| formula | space group | system | measured | theory | remark | result |
|---|---|---|---|---|---|---|
| AlB3As2P2 | Fmm2 | - | - | r²SCAN | - | hole eff. mass (directional harmonic avg.) 0.246 mₑ; ω_max(Γ) of the simulation cell 697.9 cm^-1; energy of mixing ΔE_mix (reference states: B₂AsP and Al₂AsP, both in space group P-4m2) 188.2 meV per atom |
| YTiN2 | R-3m | - | - | r²SCAN | - | a-axis lattice constant 3.196 Å; lattice parameter c 15.91 Å; crystallographic density Dx 5.834 g/cm^3; avg. NN distance rNN 2.227 Å |
| Li₂ZnSnTe₄ | I-42m | - | - | PET-OMat-S (machine-learned potential) | without LO-TO splitting | highest Γ-point phonon frequency 314 cm^-1 |
| CuCNTe | R3m | - | - | r²SCAN | - | mean atomic volume 23 Å3/atom |
| CsSnO₆I | P312 | - | - | HSE06 | without LO-TO splitting | highest Γ-point phonon frequency 713 cm^-1 |
| RuAu₅ | Cmmm | - | - | r²SCAN | - | mean atomic volume 17 Å3/atom |
| Heusler Co2MnGa | Fm-3m | -1% biaxial strain in the (111) plane | Co2MnGa (Fm-3m): highest zone-centre phonon = 260 cm⁻¹ (film, room-temperature infrared reflectance and transmittance) | PET-OMat-S (machine-learned potential) | without LO-TO splitting | highest Γ-point phonon frequency 273 cm^-1 |
| SrAl2Te4 | I422 | -0.75% biaxial strain in the (001) plane | - | WC | - | mean atomic volume 32 Å3/atom |
| NaLiAu₂F₈ | C2/m | +3.6% biaxial strain in the (001) plane | - | HSE06 | - | a-axis lattice constant 9.670 Å; unit cell dimension b 6.829 Å; lattice parameter c 7.190 Å; crystallographic density Dx 5.143 g/cm^3; avg. NN distance rNN 1.947 Å; minimum first-shell coordination distance d_min of F 1.910 Å |
| Au5Cu | P4/mmm | - | - | MS-PBEl | - | theoretical bandgap energy 0.0 eV |
| K₅PS | P4/mmm | - | - | r²SCAN | - | mean atomic volume 32 Å3/atom |
| GdSnN | P4/nmm | at 0.5 GPa | - | HSEsol | - | minimum optical phonon frequency ω_min at the Γ point (imaginary modes negative) 24.73 cm^-1 |
| CsKRb₂Mg₄As₄ | I4mm | - | - | PET-OMat-S (machine-learned potential) | without LO-TO splitting | highest Γ-point phonon frequency 295 cm^-1 |
| MgAg₂SiS₄ | I-42m | - | - | LDA | - | heat of formation -0.7 eV atom⁻¹ |
| TiRuNiAl | P4mm | - | - | MACE-MPA-0 (machine-learned potential) | - | heat of formation -0.6 eV atom⁻¹ |
| BeZnS₂ | P-4m2 | +1.5% biaxial strain in the (001) plane | - | r²SCAN | - | theoretical bandgap energy 3.6 eV |